PBE+D3(BJ) run on Ba2CdSnH8 (space group P4mm, #99), -3% isotropic strain within the (001) plane finished: mean atomic volume = 14.1 Å³ per atom
Buckingham (force field) run on anatase TiO2 (space group I4_1/amd, #141), +1% isotropic strain within the (001) plane finished: mean atomic volume = 11.5 Å³ per atom; vs measured: unstrained TiO2 (I41/amd): volume 11.17 Å³/atom (diffraction)
MACE-MPA-0 (machine-learned potential) run on IrPd2NiGe4 (space group Pm, #6) finished: mean atomic volume = 15.7 Å³ per atom
MACE-MPA-0 (machine-learned potential) run on TiV2W3N6 (space group Imm2, #44) finished: mean atomic volume = 9.5 Å³ per atom